First-principles data

When orthorhombic ordered In$_{0.5}$Ga$_{0.5}$Te in I222, No. 23 (-4.5% biaxial strain in the (001) plane, other dimensions held) is calculated with PET-MAD-S 1.6 (machine-learned potential) (remark: without LO-TO splitting), the top optical phonon is 219 cm-1.

When NaCl-type scandium antimonide is calculated with GGA-PBE (remark: without LO-TO splitting), the top optical phonon is 207 cm-1.

We ran MACE-MPA-0 (machine-learned potential) on tetragonal Al1 Rh1 Ti2 in P4/mmm, No. 123 (remark: doubtful: it relaxed to a cell whose proportions differ from the given one's by over 8%; without LO-TO splitting) and found that its top optical phonon is 342 cm-1.

When Hf5MoC4 in P-3m1 is calculated with MACE-MPA-0 (machine-learned potential) (remark: without LO-TO splitting), the top optical phonon is 600 cm-1.

We ran MACE-MPA-0 (machine-learned potential) on tetragonal Hf1 N3 Ti1 Zr1 in I4mm, No. 107 (remark: without LO-TO splitting) and found that its top optical phonon is 556 cm-1.

We ran SevenNet-l3i5+D3(BJ) (machine-learned potential) on InGaPAs in Pmm2 (+1.2% uniaxial strain along [010]) (remark: without LO-TO splitting) and found that its top optical phonon is 334 cm-1.

When trigonal ordered Hg$_{0.5}$Zn$_{0.5}$S in P3m1, No. 156 is calculated with GGA-PBEsol (remark: without LO-TO splitting), the top optical phonon is 325 cm-1.

When trigonal Al2 Ga1 Sb3 in P3m1, No. 156 is calculated with PET-OMAD-S+D3(BJ) (machine-learned potential) (remark: without LO-TO splitting), the top optical phonon is 335 cm-1.

We ran GGA-PBE on tetragonal lead titanate in P4mm, No. 99 (-1% biaxial strain in the (001) plane) (remark: without LO-TO splitting) and found that its top optical phonon is 750 cm-1. Experiment gives unstrained PbTiO3 (tetragonal, P4mm) a highest zone-centre phonon of 794 cm⁻¹ (single crystal, A1(LO3) mode, Raman).

When B20 ruthenium monosilicide is calculated with PET-OMat-S (machine-learned potential) (remark: without LO-TO splitting), the top optical phonon is 430 cm-1.

We ran MACE-MPA-0 (machine-learned potential) on Ti3Co3GeSi2 in P-6 (remark: without LO-TO splitting) and found that its top optical phonon is 410 cm-1.

We ran MACE-MPA-0+D3(BJ) (machine-learned potential) on tetragonal barium titanate (remark: without LO-TO splitting) and found that its top optical phonon is 521 cm-1. Experimentally, BaTiO3 (P4mm) has a highest zone-centre phonon of 515 cm⁻¹ (single crystal, Raman).

When a sheet of MgCdCl4 (+4% uniaxial strain in its plane, at right angles to a shortest lattice vector, other dimensions held) is calculated with PET-OMAD-S+D3(BJ) (machine-learned potential) (remark: without LO-TO splitting), the top optical phonon is 319 cm-1.

When orthorhombic ordered Mg$_{0.25}$Cd$_{0.5}$Zn$_{0.25}$S in Pmmm, No. 47 is calculated with SevenNet-0 (machine-learned potential) (remark: without LO-TO splitting), the top optical phonon is 291 cm-1.

When rhombohedral ordered Sc$_{0.5}$In$_{0.5}$N in R-3m, No. 166 (+2.4% biaxial strain in the (0001) plane) is calculated with GGA-PBEsol (remark: without LO-TO splitting), the top optical phonon is 551 cm-1.

We ran r²SCAN on hexagonal titanium aluminide in P-6m2, No. 187 (remark: without LO-TO splitting) and found that its top optical phonon is 353 cm-1.

When fluorite-type PtSn2 in Fm-3m is calculated with RPBE (remark: without LO-TO splitting), the top optical phonon is 130 cm-1.

We ran MEAM (force field) on trigonal Al3 Pt2 in P-3m1, No. 164 (-2.4% biaxial strain in the (0001) plane, other dimensions held) (remark: without LO-TO splitting) and found that its top optical phonon is 473 cm-1.

We ran BLYP on PbZnSSe in R3m (remark: without LO-TO splitting) and found that its top optical phonon is 298 cm-1.

When CuAu-type NiPt is calculated with BLYP (remark: without LO-TO splitting), the top optical phonon is 226 cm-1.

We ran PBE+D3(BJ) on rhombohedral Sb2 Se2 Te1 in R-3m, No. 166 (remark: without LO-TO splitting) and found that its top optical phonon is 192 cm-1.

When a 2D form of tungsten disulfide is calculated with Stillinger-Weber (force field) (remark: without LO-TO splitting), the top optical phonon is 486 cm-1.

We ran r²SCAN on tetragonal C1 N1 Zr2 in P4/mmm, No. 123 (remark: without LO-TO splitting) and found that its top optical phonon is 509 cm-1.

When B2 ruthenium aluminide (-1.2% biaxial strain in the (001) plane) is calculated with MACE-MPA-0 (machine-learned potential) (remark: without LO-TO splitting), the top optical phonon is 303 cm-1.